{"formula": "Y3NiAl3Ge2", "sg": "P-62m, #189", "xc": "PET-OMat-S (machine-learned potential)", "volume [Å³ per atom]": 19.4, "experimental value": "volume 19.31 Å³/atom (diffraction)"}
{"formula": "Pd6AlSn2", "sg": "P-62m, #189", "xc": "SevenNet-0 (machine-learned potential)", "remark": "doubtful: it relaxed to a cell whose proportions differ from the given one's by over 8%", "volume [Å³ per atom]": 16.5}